Crystal  Space group  Theory  E_f [eV/atom]  experiment
rhombohedral sodium tantalate  R3c, no. 161  DFT (r2SCAN)  -2.90  NaTaO3 (orthorhombic perovskite, Pnma): formation enthalpy -1378 kJ/mol (powder, 298 K, oxide melt solution calorimetry with thermochemical cycle)